Calculated properties

We ran optB86b-vdW on SnC2O6 in C222 and found that its theoretical smallest direct gap is 2.372 eV.
When ordered Mg0.5Zn0.5O in P4/mmm (uniaxially strained by -1.6% along [110]) is calculated with DFT-PBEsol, the volume is 9 Å³/atom.
We ran MACE-MPA-0 (machine-learned potential) on Ge2HfTiO6 in P4/mmm (remark: without LO-TO splitting) and found that its highest zone-center phonon frequency is 775 cm-1.
We ran PW91 on Pt2Fe in I4/mmm and found that its density of states within about 0.2 eV of the Fermi level is 0.708 states/eV per atom, its mean Fermi velocity is 5.195 10⁵ m/s, its spin polarisation near the Fermi level is -31.23 % and its largest spin moment on one atom is 2.970 μB.
We ran DFT-PBEsol on CuFeSi2 in Pmn21 and found that its volume is 12 Å³/atom.
We ran PBE+U on Fe2MnIn3O9 in Cmcm and found that its largest spin moment on one atom is 4.230 μB.
We ran DFT-PBEsol on TaTiGeSi3 in C2 and found that its volume is 14 Å³/atom.
When ordered Na0.75Li0.25S in P-3m1 is calculated with HSE06@PBE, the theoretical band gap is 2.4 eV.
When Cu3S2Se in P-6m2 is calculated with DFT-PBEsol, the volume is 17 Å³/atom.
We ran PET-OMat-S (machine-learned potential) on RhRu4 in I4/mmm and found that its volume is 14 Å³/atom.
We ran PBE+D3 on α-tin monoxide in P4/nmm ((001)-plane biaxial strain: -1.2%) and found that its volume is 18 Å³/atom. Experimentally, unstrained SnO (P4/nmm) has a volume of 18.13 Å³/atom (296 K, diffraction).
We ran DFT-PBE on AlTa5C6 in Pmmm and found that its volume is 11 Å³/atom.
We ran DFT-PBE on Al5WTi2 in Pmm2 ((001)-plane biaxial strain: +2%) and found that its density of states within about 0.2 eV of the Fermi level is 0.555 states/eV per atom.
When bismuth tellurochloride in P63mc is calculated with PBE+D3(BJ) (remark: doubtful), the static dielectric constant is 24.
We ran HSE06@PBE on silica in Ima2 and found that its theoretical band gap is 7.5 eV. Experimentally, SiO2 (amorphous, fused silica) has a band gap of 9.0 eV (298 K).
When TiNb4CN4 in R3m (pressure: 7.5 GPa) is calculated with PET-OMat-S (machine-learned potential), the volume is 11 Å³/atom.
We ran DFT (LDA) on In2BAl2N5 in R3m and found that its volume is 11 Å³/atom.
We ran DFT-r2SCAN on alpha-silicon nitride ((11-20)-plane biaxial strain: -1%) and found that its theoretical band gap is 5.2 eV. Measurements on unstrained Si3N4 (P31c) find an optical gap of 5.6 eV (powder, diffuse reflectance edge).
When C54-titanium disilicide ((001)-plane biaxial strain: +1.2%) is calculated with DFT-PBE, the volume is 15 Å³/atom. Experiment gives unstrained TiSi2 (Fddd) a volume of 14.14 Å³/atom (diffraction).
When a 2D sheet of TaHfTe4 (+2% in-plane biaxial strain) is calculated with vdW-DF2, the density of states within about 0.2 eV of the Fermi level is 0.544 states/eV per atom.
When PbC3 in P-4m2 is calculated with DFT-PBEsol, the formation energy is 1.6 eV/atom.
When In2PAs in Pmn21 is calculated with DFT-PBEsol, the elastic Debye temperature is 260.3 K.
We ran DFT-PBEsol on a 2D sheet of lead(II) oxide and found that its electron affinity is 2.1 eV.
We ran DFT-PBEsol on MgN2 in I4/mmm and found that its lowest optical phonon at the zone centre (negative if imaginary) is 182.6 cm⁻¹.